Computed values

## InAg2BS4 (#82)
WC results
calculated smallest direct gap: 1.246 eV

## FeRh2Al3 (P4/mmm)
DFT-PBEsol results
volume: 13 Å³/atom

## C3Se8 (#2)
rVV10 results
hole mass (harmonic mean over directions): 0.993 m_e
shear modulus (Hill average): 6.68 GPa
Young's modulus (Hill average): 17.85 GPa
Poisson's ratio (Hill average): 0.336

## ZnHg3P8 (C2/m), +1.5% biaxial strain in the (100) plane
rVV10 results
remark: doubtful: a label or description may not fit the structure that was computed
density of states within about 0.4 eV of the Fermi level: 0.173 states/eV per atom
energy relative to the unstrained cell: 2.224 meV/atom
mean in-plane stress, positive in tension: 1.117 GPa

## HgN3 (mercurous azide) (#14)
PET-OMat-S+D3(BJ) (machine-learned potential) results
volume: 17 Å³/atom

## CoPSe (P21/c)
DFT-HSE06 results
calculated band gap: 0.9 eV

## C4Br4S3 (#2), at 2 GPa
HSE06+D3 results
mean electron effective mass: 1.30 m_e

## GaRu (#71)
DFT-r2SCAN results
density: 9.958 g/cm³
mean distance to the nearest neighbour: 2.515 Å
lattice constant a: 2.861 Å
lattice constant b: 5.068 Å
lattice constant c: 7.856 Å
mean distance from the Ga site to its first shell of neighbours: 2.510 Å

## Nb6Co (#139), ε_[001] = -0.75%, uniaxial
DFT-r2SCAN results
density of states within about 0.2 eV of the Fermi level: 1.006 states/eV per atom
energy relative to the unstrained cell: 0.616 meV/atom
uniaxial stress, positive in tension: -1.460 GPa

## HfS2 (P-3m1), on the lattice of PtS2
r2SCAN+D3(BJ) results
mean distance to the nearest neighbour: 2.483 Å
mean distance from the Hf site to its 6 nearest neighbours: 2.483 Å

## FeMnGe2 (#123), lattice fixed to that of MnFeSi2
DFT-PBEsol results
density of states within about 0.2 eV of the Fermi level: 0.783 states/eV per atom
mean Fermi velocity: 3.123 10⁵ m/s
spin polarisation near the Fermi level: -22.74 %
shear modulus (Hill average): 119.3 GPa
Young's modulus (Hill average): 322.3 GPa
elastic constant C11: 507.2 GPa

## TiGe (#187), lattice fixed to that of SnGe
DFT-PBEsol results
net magnetic moment: 0.7 μB/atom

## CrMo8 (#139), -2% (001) biaxial strain
DFT-r2SCAN results
lattice constant a: 9.169 Å
lattice constant c: 3.166 Å
density: 10.23 g/cm³
mean distance to the nearest neighbour: 2.655 Å
shortest distance from Mo to its first shell of neighbours: 2.646 Å
longest distance from Mo to its first shell of neighbours: 3.166 Å

## ordered Al0.5Ga0.5Te (#8), -1.5% (001) biaxial strain
TM results
remark: doubtful
mean electron effective mass: 0.28 m_e

## CoOs4Hf5 (#123)
MACE-MPA-0 (machine-learned potential) results
volume: 17 Å³/atom

## Bi2O2Se (bismuth oxyselenide) (#139), +2.25% [001]/[100] shear strain
vdW-DF2 results
remark: doubtful: the gap is so narrow that the bands may be inverted
hole mass (harmonic mean over directions): 0.550 m_e
expt.: unstrained Bi2O2Se (I4/mmm): hole mass = 0.3 m_e (single crystal, transverse, ARPES)